Simulation summary

r²SCAN+U predicts that MoClF2 (P4_2/mnm, #136) has a calculated minimum direct band gap of 3.59 eV. HSE06 predicts that 2H-WS2 has a calculated minimum direct band gap of 2.28 eV. Experiment gives it a smallest direct gap of 1.97 eV (spectroscopic ellipsometry). r²SCAN+rVV10 predicts that zircon ThGeO4 has a calculated minimum direct band gap of 4.84 eV. r²SCAN0 gives SnCdF6 (R-3, #148) a calculated minimum direct band gap of 7.63 eV, a density of 4.62 g/cm^3 and a formation energy with respect to competing phases of -83 meV atom⁻¹.